Compound & Space group & Case & Functional & Result & observed \\
\hline
B20 PtAl & P213 & - & MACE-MPA-0 (machine-learned potential) & cell volume per atom 14.7 A^3/atom & - \\
Ge3 Si3 Sn2 & P3m1 & pressurized to 4 GPa & DFT-LDA & calculated electronic band gap 0.00 eV & - \\
Co3 Fe1 S8 & R$\bar{3}$ & - & DFT (PBE) & ΔH$_{f}$ -0.40 eV atom⁻¹ & - \\
β-lithium aluminide & Fd$\bar{3}$m & - & DFT (PBEsol) & ΔH$_{f}$ -0.18 eV atom⁻¹ & formation enthalpy = -48.6 kJ/mol (experimental value quoted from Barin's thermochemical tables) \\